First-principles data

Crystal; Space group; System; Method; Computed band gap [eV]; lab value
rhombohedral LaAlO3; -; -; HSE06 hybrid DFT; 5.55; band gap = 5.6 eV (single crystal, optical measurement)
CaCdCl4; -; sheet; PW91; 4.01; -
In2AsP; P-4m2; -; PBE0; 1.28; -
CdZn2SSe2; P3m1; -; PBEsol+U; 1.22; -